First-principles data

SCAN predicts that tetragonal WCo₂Ni intermetallic [I4/mmm, No. 139] has a calculated band gap of 0.00 eV.
Experimentally, unstrained YN (Fm-3m) has a band gap of 1.5 eV. vdW-DF predicts that rock-salt YN [Fm-3m] (+1.5% biaxial strain in the (001) plane) has a calculated band gap of 0.28 eV.
AM05 gives cubic barium ruthenium indium oxide (Ba₂RuInO₆) [Fm3̄m, No. 225] (remark: not the ground state) a calculated band gap of 0.19 eV.
In experiments on unstrained SnO2 (P42/mnm), the band gap is 3.5 eV (approximate). r2SCAN meta-GGA predicts that rutile SnO₂ [P4₂/mnm, No. 136] (-0.8% axial strain in the [110] direction) has a calculated band gap of 1.81 eV.
HSE06 hybrid DFT predicts that cubic cobalt platinum silicide (CoPtSi) [F4̄3m, No. 216] has a calculated band gap of 0.00 eV.
HISS predicts that orthorhombic IrNiRu₂Sr₂As₄ [C222, No. 21] has a calculated band gap of 0.00 eV.
r²SCAN-L predicts that InAl2N3 [P3m1] (+2% uniaxial strain along [0001], other dimensions held) has a calculated band gap of 1.13 eV.
r²SCAN0 gives orthorhombic calcium zinc oxide (Ca₂ZnO₃) [Immm, No. 71] (in the unit cell of Sr₂ZnO₃) a calculated band gap of 3.47 eV.
mBEEF predicts that KLaTi2O6 [C2/m] (-1% uniaxial strain along [010]) has a calculated band gap of 4.01 eV.
Experimentally, CsAu (Pm-3m) has an optical gap of 2.6 eV (optical absorption). RS-DDH predicts that cubic CsAu intermetallic [Fm3̄m, No. 225] has a calculated band gap of 3.41 eV.
RS-DDH gives orthorhombic sodium lithium thallium iodide (Na₂LiTlI₄) [Cmmm, No. 65] a calculated band gap of 4.24 eV.
HISS predicts that rhombohedral zinc mercury telluride (ZnHg₆Te₇) [R3m, No. 160] has a calculated band gap of 0.44 eV.
MS1 predicts that SrMg4Ge3 [P4/mmm] has a calculated band gap of 0.00 eV.
HSE03 gives cubic ordered Mg₀.₅Zn₀.₅Sc [Fm3̄m, No. 225] a calculated band gap of 0.00 eV.
HSE06 hybrid DFT predicts that monoclinic zirconium niobium tungsten carbide (ZrNbW₂C₂) [Pm, No. 6] has a calculated band gap of 0.00 eV.
HSEsol predicts that tetragonal TiCuAl₂ intermetallic [I4̄m2, No. 119] has a calculated band gap of 0.00 eV.